Computed values

| crystal | symmetry | case | method | remark | result | measured |
|---|---|---|---|---|---|---|
| CaF2-type cobalt disilicide | - | - | r2SCAN meta-GGA | - | density of states within about 0.2 eV of the Fermi level 0.321 states/eV per atom; mean Fermi velocity 7.896 10⁵ m/s | - |
| AgNi | P-6m2, No. 187 | - | r2SCAN meta-GGA | doubtful | density of states within about 0.2 eV of the Fermi level 0.958 states/eV per atom; spin polarisation near the Fermi level -66.51 %; largest spin moment on one atom 0.568 μB | - |
| δ-niobium nitride | - | - | PBE+SOC | - | density of states within about 0.2 eV of the Fermi level 0.444 states/eV per atom; mean Fermi velocity 8.609 10⁵ m/s | - |
| 1T-iridium ditelluride | - | - | r2SCAN meta-GGA | - | density of states within about 0.2 eV of the Fermi level 0.580 states/eV per atom; mean Fermi velocity 5.555 10⁵ m/s | - |
| BaMn2As2 | I4/mmm | - | DFT (PBEsol) | not the ground state | density of states within about 0.2 eV of the Fermi level 0.722 states/eV per atom; spin polarisation near the Fermi level -16.47 %; largest spin moment on one atom 1.861 μB | BaMn2As2 (ThCr2Si2 type, I4/mmm): ordered moment 3.9 μB (for Mn) |
| CoB | P63/mmc | - | DFT-LDA | - | density of states within about 0.2 eV of the Fermi level 0.193 states/eV per atom; mean Fermi velocity 5.383 10⁵ m/s | - |
| Ag2CuNbO4 | P-6m2 | - | LAK | doubtful | density of states within about 0.2 eV of the Fermi level 0.231 states/eV per atom | - |
| Li$_2$AuTi | P4/mmm, No. 123 | keeping the TiAuCu$_2$ lattice | DFT (PBEsol) | - | density of states within about 0.2 eV of the Fermi level 0.733 states/eV per atom; mean Fermi velocity 2.689 10⁵ m/s; spin polarisation near the Fermi level -1.82 %; largest spin moment on one atom 0.725 μB | - |